Formula & Space group & System & lab value & Theory & Result \\
\hline
CuZn2Pt & Cmmm, no. 65 & - & - & DFT-PBEsol & electronic density of states near the Fermi level (within about 0.2 eV) 0.300 states/eV per atom; Fermi-surface average of v_F 8.217 10⁵ m/s; Hill-averaged shear modulus G_H 57.79 GPa; isotropic Young's modulus in the Voigt–Reuss–Hill (VRH) scheme 155.7 GPa; free-carrier plasma energy averaged over all directions 6.906 eV; mean ρ_0 × λ over crystal directions 10.25 10⁻¹⁶ Ω m² \\
Ti2C & Fd-3m, no. 227 & - & - & PET-MAD-S 1.6 (machine-learned potential) & ΔH_f -0.8 eV atom⁻¹ \\
InS & Pnnm, no. 58 & (001) in-plane biaxial strain of +1% & unstrained InS (Pnnm): volume 23.29 Å³/atom (diffraction) & MACE-MPA-0 (machine-learned potential) & volume 25 Å³/atom \\
LiAlSe2 & P-3m1 & - & - & DFT-PBEsol & ε(0) 16 \\